Calculated properties

Mn2GaC MAX phase
functional: r²SCAN
largest atomic moment: 2.38 μB
magnetisation: 0.00 T
size of the spin polarisation at Fermi level: 0.00 %
lead of parallel spins over the best other order: -21 meV per magnetic atom
observed: Mn2GaC (P63/mmc): ordered moment 1.51 μB (film, 150 nm, for Mn, 300 K, neutron diffraction)

Ag7Cd (Fm-3m), (111)-oriented surface
functional: RPBE
remark: on the Ag side of (111), next to Ag
barrier to splitting gaseous H2S in RPBE: 0.96 eV
transition-state energy for splitting H2S in RPBE: 0.96 eV
energy of H2S's fragments side by side in RPBE: 0.19 eV

Ba3Lu4O9 (R3)
functional: r²SCAN
density: 8.00 g/cm³
energy above competing phases: -8 meV/atom
cohesive energy: 6.51 eV/atom

Hg4CdTe5 (I-4m2)
functional: r²SCAN+rVV10
shear modulus: 13 GPa
Young's modulus: 36 GPa
observed: Hg0.8Cd0.2Te (alloy, F-43m): Young's modulus 48.1 GPa (single crystal, (111) face, Bridgman-grown)

Ag2HgSnSeS3 (Cm)
functional: HSE
calculated band gap: 0.80 eV

Ni3RhSi4 (Pm)
functional: r²SCAN
volume: 12.4 Å³/atom

K4HfTe4 (P4_2/nmc), (110)-oriented surface
functional: r²SCAN+rVV10
ionization potential: 4.42 eV

Mg3ZnS4 (P-43m)
functional: r²SCAN
binding energy of a hydrogen-like donor: 88.4 meV
orbital radius of a hydrogen-like donor: 12.0 Å
static permittivity that screens a point charge: 6.8

Cd8Zn3AuTe12 (P1)
functional: r²SCAN+rVV10
magnetic moment: 0.00 μB/atom

Hf4CoAg (F-43m)
functional: r²SCAN
remark: the magnetic order is undecided
magnetic moment: 0.03 μB/atom

dolomite-type SrSn(BO3)2
functional: r²SCAN
remark: without LO-TO splitting
highest zone-center phonon: 1241 cm-1

MgIrGa (I2_12_12_1)
functional: r²SCAN
shear modulus: 65 GPa
Young's modulus: 168 GPa

Cu3NbTe4 (I-42m)
functional: r²SCAN+rVV10
volume: 26.6 Å³/atom

B20 FeGe (P2_13), (100)-oriented surface
functional: r²SCAN
work function: 4.57 eV

Y2In3 (P4/mbm)
functional: r²SCAN
density: 6.52 g/cm³
energy above competing phases: 27 meV/atom
cohesive energy: 3.69 eV/atom
states at Fermi level: 0.53 per eV per atom

Sc2Mo3Si4 (Pnma)
functional: r²SCAN
bulk modulus: 178 GPa

Fe5Si3 (P6_3/mcm), (0001)-oriented surface
functional: r²SCAN
adsorption energy of whole N2 in r2SCAN: -0.84 eV

GdNi(SO4)(OH)3 (Pnma)
functional: r²SCAN+U
density: 4.55 g/cm³
energy above competing phases: -20 meV/atom

TlHfF5 (P2_1/c)
functional: r²SCAN
formation energy: -3.54 eV/atom

HfMo7S16 (Cm)
functional: HSE
calculated band gap: 0.08 eV

NaBa3BiO6 (R-3c)
functional: r²SCAN
volume: 17.3 Å³/atom

ThCo2Ge2 (I4/mmm), non-spin-polarized
functional: r²SCAN
formation energy: -0.50 eV/atom

YAlC (Cmcm)
functional: r²SCAN
density: 3.95 g/cm³
energy above competing phases: 187 meV/atom
cohesive energy: 5.44 eV/atom
states at Fermi level: 0.19 per eV per atom

Nb5AlC2 (Immm), (001)-oriented surface
functional: r²SCAN
surface energy: 1.98 J/m2